Calculated properties

When BaCdO2 [Pnma] (on the lattice of SrCdO2) is calculated with HISS, the theoretical lowest direct bandgap is 3.372 eV.
We ran PBEsol on BiYNa2O4 [P2/m] (at 2.5 GPa) (remark: without LO-TO splitting) and found that its highest phonon wavenumber at q = 0 (without LO–TO splitting) is 479 cm⁻¹.
When Pd2YLaMg2Si4 [C222] is calculated with HSE06, the E_form is -0.8 eV/atom.
When AlMnTe [F-43m] is calculated with MACE-MPA-0 (machine-learned potential) (remark: not the ground state; without LO-TO splitting), the highest phonon wavenumber at q = 0 (without LO–TO splitting) is 99 cm⁻¹.
We ran GLLB-SC on theta-Al2O3 (at 6 GPa) and found that its theoretical lowest direct bandgap is 8.655 eV. In the lab, Al2O3 (α (corundum), R-3c) at ambient pressure shows a band gap of 9.0 eV (approximate value).
We ran PBEsol on Ga5P4Sb [Imm2] (+1% biaxial strain in the (100) plane, other dimensions held) and found that its minimum optical phonon frequency ω_min at the Γ point (imaginary modes negative) is 55.89 cm⁻¹.
We ran r²SCAN on Au2CsPSe4 [I222] (at 1.5 GPa) (remark: without LO-TO splitting) and found that its highest phonon wavenumber at q = 0 (without LO–TO splitting) is 428 cm⁻¹.
When YSeI [Pmmn] (-3% biaxial strain in the (001) plane, other dimensions held) is calculated with rVV10, the theoretical band gap is 1.8 eV.
When AlCu2Pt [P4/mmm] is calculated with PET-OMAD-S (machine-learned potential), the GH is 69.20 GPa, the isotropic Young's modulus in the Voigt–Reuss–Hill (VRH) scheme is 183.2 GPa, the single-crystal elastic constant C11 is 239.8 GPa, the single-crystal elastic constant C12 is 155.2 GPa, the single-crystal elastic constant C13 is 134.6 GPa and the single-crystal elastic constant C33 is 231.0 GPa.
When Al5As4Sb [I-4] is calculated with GFN1-xTB (tight binding), the minimum optical phonon frequency ω_min at the Γ point (imaginary modes negative) is 65.00 cm⁻¹.
When CdAgRbTe2 [I-4m2] is calculated with BLYP (remark: doubtful: it includes the strain energy of another functional's geometry), the E_form is -0.6 eV/atom.
We ran PET-OMAD-S (machine-learned potential) on CuSn2 [I4/mcm] (on the lattice of AgSn2) and found that its minimum optical phonon frequency ω_min at the Γ point (imaginary modes negative) is 48.29 cm⁻¹.
When Zn2La2AsSbO2 [P4mm] is calculated with AM05, the single-crystal elastic constant C11 is 160.3 GPa, the single-crystal elastic constant C12 is 32.86 GPa, the single-crystal elastic constant C13 is 41.99 GPa, the single-crystal elastic constant C33 is 84.84 GPa and the single-crystal elastic constant C44 is -64.71 GPa.
We ran HSE06 on HgCd4S3Te2 [R3m] and found that its theoretical lowest direct bandgap is 0.349 eV and its harmonic mean of the directional hole effective masses is 0.248 mₑ.
When AgTlSiSe4 [I-4] is calculated with PET-MAD-S 1.6 (machine-learned potential), the GH is 16.30 GPa, the isotropic Young's modulus in the Voigt–Reuss–Hill (VRH) scheme is 41.77 GPa, the single-crystal elastic constant C11 is 44.51 GPa, the single-crystal elastic constant C12 is 25.55 GPa, the single-crystal elastic constant C13 is 25.12 GPa and the single-crystal elastic constant C33 is 45.46 GPa.
We ran PBEsol on Sr4Zr3PbO12 [Im-3m] and found that its GH is 84.03 GPa, its isotropic Young's modulus in the Voigt–Reuss–Hill (VRH) scheme is 213.6 GPa, its single-crystal elastic constant C11 is 311.6 GPa, its single-crystal elastic constant C12 is 77.21 GPa and its single-crystal elastic constant C44 is 67.09 GPa.
When CdS [C2] is calculated with r²SCAN (remark: doubtful: this method may have relaxed the cell to another structure than the given one), the average volume per atom is 22 Å3/atom. As measured, CdS (F-43m) has a volume of 24.81 Å³/atom (diffraction).
We ran HSE06 on GaIn2Cd3P3Se3 [Cm] (at 3 GPa) and found that its d_max from Cd to its first coordination shell is 2.628 Å and its relative change in volume ΔV/V0 is -4.343 %.
When hcp Ag [P63/mmc] is calculated with v2-sregTM, the DOS within ~0.2 eV of EF is 0.283 states/eV per atom and the average Fermi velocity is 13.40 10⁵ m/s.
When Ge3SnSeTe3 [P4/mmm] is calculated with PET-OMAD-S (machine-learned potential), the minimum optical phonon frequency ω_min at the Γ point (imaginary modes negative) is -106.6 cm⁻¹.
When Al3Ga2P5 [R3m] (at 2 GPa) is calculated with TASK, the theoretical band gap is 2.3 eV.
We ran PBEsol+SOC on Ta2BeCo3 [R-3m] (on the lattice of Ta2BeNb3) and found that its net spin moment is 0.9 μ_B/atom.
When 10H-SiC [P3m1] (at 4 GPa) is calculated with HSE06, the average volume per atom is 10 Å3/atom. Experiment gives SiC (P3m1) at ambient pressure a volume of 10.34 Å³/atom (diffraction).
We ran MACE-MPA-0 (machine-learned potential) on Ag2LuLaO2 [Imma] and found that its E_form is -2.1 eV/atom.